compound  symmetry  system  expt.  method  average volume per atom [A^3/atom]
Cd2 Mg1 Se3  Cc, No. 9  -  -  r²SCAN  27.9
As1 Ga1 In2 P2  Cm, No. 8  -  -  PET-OMat-S (machine-learned potential)  25.4
C1 Ga1 Ta1 Ti1  P-3m1, No. 164  biaxially strained by -3% in the (0001) plane  -  GAM  13.2
BaSnO3  Cmcm  -  BaSnO3 (Pm-3m): volume = 13.87 Å³/atom (diffraction)  rigid-ion Morse (force field)  14.4
Y6Al2N  Fm-3m  -  -  r²SCAN  24.6
β-PbO2  P42/mnm  +2.4% biaxial strain in the (100) plane  unstrained PbO2 (P42/mnm): volume = 13.88 Å³/atom (diffraction)  HSE12s  13.7
rock-salt CaO  Fm-3m  -  volume = 13.95 Å³/atom (298 K, diffraction)  LDA  13.2
zincblende cadmium selenide  -  ε_[111] = +3%, uniaxial  unstrained CdSe (P63mc): volume = 28.05 Å³/atom (diffraction)  PBEsol  28.6
nickel monosilicide  P4/nmm, No. 129  -  NiSi (Pnma): volume = 12.10 Å³/atom (diffraction)  LDA  11.1
α-quartz germanium dioxide  P3<sub>2</sub>21, No. 154  -  volume = 13.54 Å³/atom (298 K, diffraction)  rSCAN  13.5
Sr2AsI  R-3m  +1.5% uniaxial strain along [1-100]  -  r²SCAN  36.5
Hf1 S4 V1  P2/m, No. 10  -  -  r2SCAN+D3(BJ)  19.8
At2 H1 Lu1  P6<sub>3</sub>/mmc, No. 194  external pressure of 1 GPa  -  HSE06+D3  26.5
In1 S3 Si1  C2/m, No. 12  -  -  HSE06+D3(BJ)  21.0
Al2 N4 Zn1 Zr1  Pm, No. 6  -  -  r²SCAN  12.0
C1 Ge4  R3m, No. 160  biaxially strained by +1% in the (0001) plane  -  PBEsol  18.6
O8 Sn3 Zr1  I-42m, No. 121  -  -  r²SCAN  11.4
Al1 Bi2 Ga2 P1  I-4m2, No. 119  -  -  OFR2  27.3
Ba2SrMn2O8  R-3m  +0.75% biaxial strain in the (0001) plane  -  HSE06  15.3
Li2 Pd3 Zn1  P4/mmm, No. 123  -  -  AM05  13.1
Al1 Hf2  P6<sub>3</sub>/mmc, No. 194  -  -  rev-vdW-DF2  19.8
Al3 Cu1 Ni2 Y3  P-62m, No. 189  -  -  MACE-MPA-0 (machine-learned potential)  18.6
Ag4 Pd4 Pt1  I4/mmm, No. 139  -  -  EAM (force field)  15.6
TiMnPt2  I4/mmm  -  -  HSE06  15.2